Computed values

1. NbMnO3 (#148): PBEsol magnetic moment per atom 0.80 μ_B/atom
2. Ni3Ru5 (#229): r²SCAN density 11.16 g/cm^3, average nearest-neighbor distance ⟨dNN⟩ 2.544 Å, cell parameter a 5.875 Å, average distance from the Ni site to its 8 nearest neighbors 2.544 Å
3. YLaO2Te (#107): PBEsol volume per atom 20.1 A^3/atom
4. Pd3Pt3Y2 (#47), (001) in-plane biaxial strain of +3%, no out-of-plane cell relaxation: SevenNet-0 (machine-learned potential) strain energy per atom 27.56 meV per atom, average in-plane stress (tensile positive) 7.657 GPa
5. W2Mo2S7Te (#156), ε_[11-20] = -0.8%, uniaxial: HSE06+D3 calculated min. direct gap 1.643 eV, directional harmonic mean hole mass ⟨1/mh*⟩⁻¹ 1.315 m₀, strain energy per atom 0.507 meV per atom, σ_uniaxial (tensile > 0) -1.885 GPa
6. CuGdSi (#129): BEEF-vdW volume per atom 19.0 A^3/atom
7. Ag2LaSbTe3S (Pm): PBEsol volume per atom 27.0 A^3/atom
8. Cr3MoNbC2 (#8), ε_[001] = +1%, uniaxial: HSE06 calculated band-gap energy 0.00 eV
9. C3H3N7O3 (#2), biaxial ε∥ = -0.8%, (100) plane: r2SCAN+D3(BJ) calculated min. direct gap 3.340 eV
10. AgCu3 (#25): SevenNet-l3i5 (machine-learned potential) E_form 0.09 eV/atom
11. PtCo4Nb (#216), biaxial ε∥ = +3%, (001) plane: PET-OMat-S (machine-learned potential) strain energy per atom 21.43 meV per atom, average in-plane stress (tensile positive) 8.746 GPa
12. AlB2-type magnesium diboride (#191): PBEsol volume per atom 9.5 A^3/atom [observed: volume = 9.68 Å³/atom (diffraction)]
13. SnCdAg2Te4 (#121), [001] axis strained by +2%, remaining dimensions unchanged: HSE06 calculated band-gap energy 0.53 eV
14. Pd3Cu2 (R-3m): PBEsol elastic stiffness c33 310.5 GPa, elastic stiffness c44 55.83 GPa, VRH Poisson's ratio 0.344, speed of sound (longitudinal, polycrystalline) 5.012 km/s, polycrystalline shear wave velocity 2.442 km/s, ΘD (elastic) 343.9 K
15. NiCo5Cr2 (#139): HSE06 calculated band-gap energy 0.00 eV
16. Hg2CdS2Se (#36), under an applied pressure of 4.5 GPa: LDA calculated band-gap energy 0.00 eV
17. HgRbBr3 (#221): PET-OMAD-S (machine-learned potential) speed of sound (longitudinal, polycrystalline) 2.748 km/s, polycrystalline shear wave velocity 1.317 km/s, ΘD (elastic) 136.8 K
18. Al3In2PAs4 (#44), biaxial ε∥ = +3%, (001) plane: MACE-MPA-0+D3(BJ) (machine-learned potential) strain energy per atom 9.837 meV per atom, average in-plane stress (tensile positive) 2.115 GPa
19. zircon lutetium orthovanadate: PBEsol polycrystalline shear modulus in the Voigt-Reuss-Hill approximation 54.87 GPa, Young's modulus (Voigt–Reuss–Hill average) 146.4 GPa, elastic stiffness c11 268.3 GPa, elastic stiffness c12 56.01 GPa, elastic stiffness c13 92.80 GPa
20. Hg3PbTe4 (#215): MACE-MPA-0 (machine-learned potential) speed of sound (longitudinal, polycrystalline) 2.367 km/s, polycrystalline shear wave velocity 0.579 km/s, ΘD (elastic) 57.52 K
21. HgCd4S4Te (#8), biaxial ε∥ = +0.8%, (001) plane: PBEsol strain energy per atom 0.535 meV per atom, average in-plane stress (tensile positive) 0.475 GPa
22. PdPt3S8 (#166): r2SCAN+D3(BJ) electron effective mass 0.37 m₀
23. Cu3MoS4 (#215): PBEsol (remark: without LO-TO splitting) top zone-centre optical mode 395 cm-1
24. CaO6Cl2 (C2/c): DD-r2SCANH calculated min. direct gap 9.026 eV